Benchmark for elpasolite Rb2KNiF6

Lattice constant a: calculated: DFT-r2SCAN 8.715 Å | measured: 8.73 Å (powder)